Calculated properties

| Crystal | Space group | Case | Theory | Result | experimental value |
|---|---|---|---|---|---|
| Ag$_3$Mn$_3$VS$_8$ | R$\bar{3}$m, #166 | (0001) in-plane biaxial strain of -0.75% | GGA-PBEsol | net magnetic moment 0.7 μB per atom | - |
| WMoS$_3$Se | - | ultrathin sheet, uniaxially strained in-plane by -2%, normal to a shortest lattice vector | G0W0+BSE | binding energy of the lowest direct exciton 0.571 eV; energy of the lowest bright exciton 2.105 eV | - |
| FePd | R$\bar{3}$m, #166 | - | LDA (VWN) | net magnetic moment 1.6 μB per atom | Fe0.5Pd0.5 (alloy, Fm-3m): saturation moment per atom = 1.586 μB |
| HfMnAu$_6$ | C2/m, #12 | under uniaxial strain of +3.6% in the [010] direction, other dimensions fixed | HISS | density of states within about 0.2 eV of the Fermi level 0.268 states/eV per atom; spin polarisation near the Fermi level 4.15 %; largest spin moment on one atom 4.707 μB; energy relative to the unstrained cell 11.64 meV/atom; uniaxial stress, positive in tension 5.664 GPa | - |
| TiRh$_5$ | Cmmm, #65 | - | M11-L | calculated band gap 0.0 eV | - |
| perovskite KZnF$_3$ | Pm$\bar{3}$m, #221 | - | HSE06@PBE | calculated band gap 6.3 eV | - |
| Ta$_4$VWMn$_2$ | P4/mmm, #123 | - | r²SCAN | lattice constant a 3.111 Å; lattice constant c 12.62 Å; density 14.52 g/cm³; mean distance to the nearest neighbour 2.688 Å; shortest distance from Mn to its first shell of neighbours 2.668 Å; longest distance from Mn to its first shell of neighbours 2.671 Å | - |
| TiMo$_5$ | Cmmm, #65 | - | HSE | density of states within about 0.2 eV of the Fermi level 0.363 states/eV per atom | - |
| Sr2PdLiAs2 | P-6m2 | +0.5% uniaxial strain along [010] | r²SCAN | density of states within about 0.2 eV of the Fermi level 0.468 states/eV per atom; energy relative to the unstrained cell 0.178 meV/atom; uniaxial stress, positive in tension 0.539 GPa | - |
| Ti$_5$NbCu$_6$ | Immm, #71 | - | HSE | calculated band gap 0.0 eV | - |
| MgZnO$_2$ | Pmmn, #59 | - | r²SCAN | formation energy -2.3 eV per atom | - |
| SnPdTe$_3$Se | P3m1, #156 | (0001) in-plane biaxial strain of +0.75% | GGA-PBEsol | volume 26 Å³ per atom | - |